At the r2SCAN with the gap of HSE06, with independent particles level, Li4Sr3Si2N6 (space group No. 12) shows a n_max at 532 nm of 2.27.
At the r²SCAN level, the LiNb2O5 (1 3 0) surface (space group No. 63) shows a vacuum work function of 3.15 eV.
At the HSE06 level, MgNb2O6 (space group No. 62) shows a cell volume per atom of 11.5 Å3/atom. Experimentally, MgNb2O6 (Pbcn) has a volume of 11.31 Å³/atom (diffraction).
According to r²SCAN, SnNb5Se8 (space group No. 12) has an rms electron velocity at the Fermi level of 2.63 10⁵ m/s, a plasma frequency along the a axis of 1.14 eV, a b-axis plasma energy ħω_p of 2.53 eV and a c-axis plasma frequency of 1.15 eV.
According to r²SCAN, the (10-17) surface of Pt3ZnB (space group R-3m) has a surface energy σ of 1.55 J m-2.
At the r2SCAN+U, with HSE06's ε∞ level, PbNi2V2O8 (space group No. 110) shows an ω_max(Γ) with LO–TO splitting of 907 cm^-1.
At the r2SCAN+rVV10 level, ThSbN (space group No. 12) shows a cell volume per atom of 23.0 Å3/atom.
At the r2SCAN+U level, Sr4Cu2O7 (space group C2/m) (temperature: 300) shows a c-axis lattice thermal conductivity at 300 K from the Boltzmann transport equation with r2SCAN+U of 2.62 W m⁻¹ K⁻¹.
At the r2SCAN's bands fitted to HSE06's (with spin-orbit coupling) level, chalcopyrite MgGeAs2 shows a HSE06+SOC band gap of the bands used of 1.75 eV.
At the r²SCAN level, β-Nb2N shows a ΔE_f of -1.06 eV atom⁻¹. As measured, it has a formation enthalpy of -255.6 kJ/mol (298.15 K, combustion bomb calorimetry).
At the Boltzmann equation in the hybrid HSE06, with Sc's mass set to 128 level, CaSc2Te4 (space group No. 10) (temperature: 300, mass of: Sc, mass: 128.0) shows an orientationally averaged κ_ph at T = 300 K from the BTE with HSE06 force constants and an artificial mass for one element of 2.72 W m⁻¹ K⁻¹, a κ_L along the highest-κ_L direction with one element's mass modified (BTE, HSE06, 300 K) of 3.52 W m⁻¹ K⁻¹, a smallest principal value of the HSE06 BTE lattice thermal conductivity tensor at 300 K with the mass of one element artificially altered of 1.60 W m⁻¹ K⁻¹, a κ_ph along the most conductive direction divided by κ_ph along the least conductive at 300 K (Peierls–Boltzmann equation, HSE06, one element's mass artificially changed) of 2.20, a HSE06-BTE mean phonon thermal conductivity κ_ph at 300 K with no isotope disorder and the mass of one element substituted of 2.75 W m⁻¹ K⁻¹ and an average phonon linewidth-to-frequency ratio at 300 K from the HSE06 Boltzmann transport equation with the mass of one element altered of 1.54 %.
According to HSE06, L-Mg2NF has a calculated smallest valence-to-conduction band separation at the same k-point of 3.55 eV.
At the r²SCAN level, CdAlAsSe (space group No. 160) shows a hydrostatic piezoelectric strain constant of 0.7 pC/N, a minimum principal piezoelectric strain coefficient for a field along the polar axis of -0.63 pC/N, a maximum shear-mode piezoelectric charge coefficient of 2.4 pC/N and a maximum thickness-shear electromechanical coupling coefficient k² of 0.2 %.
According to r²SCAN, La3Al2O7 (space group No. 139) has a reflectance difference between polarizations at 633 nm of 8 points and a redness minus yellowness (a* − b*) of 13.7.
At the r²SCAN level, Co5Ir2 (space group No. 12) shows a calculated electronic band gap of 0.00 eV.
At the r2SCAN+rVV10 level, AlN (space group F-43m) shows a max. AOFM for longitudinal acoustic waves of 0.52 10⁻¹⁵ s³/kg, a largest Brillouin scattering figure of merit n⁷p²/ρv of 43.8 10⁻⁹ m² s/kg, a pressure dependence of the mean index of refraction d⟨n⟩/dP of -1.77 10⁻³ per GPa and a highest photoelastic stress coefficient of 2.00 per TPa.